Relaxed structures from a DFT study of interstitial W in PbTiO3 (P4mm)

They can include metastable forms and reference structures, such as a clean host or a free molecule. Learned potentials proposed many of the starting structures, and made any amorphous part.

A periodic cell (O36Pb12Ti12W, charge +4), relaxed in DD-RSH-CAM:
61
Lattice="7.6846 -3.8423 4.4826 3.8423 7.6846 -4.4826 -3.8423 7.6846 4.4826" pbc="T T T"
O 3.813 5.569 -2.636
Ti 5.803 5.787 -2.385
Ti 1.913 9.495 -2.202
O 5.783 5.6 -0.675
O 1.814 5.762 -0.547
O 1.926 9.49 -0.47
Pb 0.045 7.504 -0.012
Pb 11.376 3.826 0.139
Pb 3.921 7.458 0.119
Pb -0.058 3.738 0.225
Pb 7.552 3.82 0.199
Pb 7.663 7.539 0.171
Pb 3.755 3.791 0.65
O 1.799 11.56 1.427
O -0.111 9.589 1.452
O 1.863 -0.044 1.734
O 5.684 -0.007 1.682
O -0.037 5.688 1.696
O 1.864 7.614 1.691
O 3.809 9.557 1.685
O -0.045 1.834 1.787
O 7.617 1.848 1.77
O 3.776 1.868 1.844
O 9.583 3.766 1.76
O 3.792 5.691 1.839
O 5.724 7.563 1.777
Ti 1.975 9.493 1.788
O 1.859 3.762 1.886
O 5.674 3.766 1.872
O 7.633 5.652 1.877
Ti 5.699 9.591 2.067
Ti 9.538 1.892 2.225
Ti 1.824 5.755 2.214
Ti 1.833 1.804 2.308
Ti 5.747 1.798 2.311
Ti 5.733 5.727 2.339
Ti 0.15 11.29 2.414
O 1.502 9.948 3.428
O -2.033 5.774 3.745
O -2.025 9.377 3.682
O 5.752 -2.024 3.812
O 5.801 9.558 3.793
O 1.823 5.819 3.925
Pb 7.726 7.924 3.871
O 5.774 1.723 4.027
O 1.847 1.766 4.018
O 5.642 5.82 4.059
Pb 3.703 3.728 4.538
Pb -0.004 3.881 4.513
Pb -0.023 7.697 4.624
Pb 3.721 7.691 4.563
O 5.674 3.756 6.012
O 3.769 5.784 6.044
O 1.904 3.799 6.111
O -0.029 5.71 6.114
O 3.785 1.78 6.156
O 5.696 -0.124 6.284
O 5.842 7.638 6.324
W 5.682 5.661 6.437
Ti 5.743 1.897 6.501
Ti 1.864 5.713 6.584
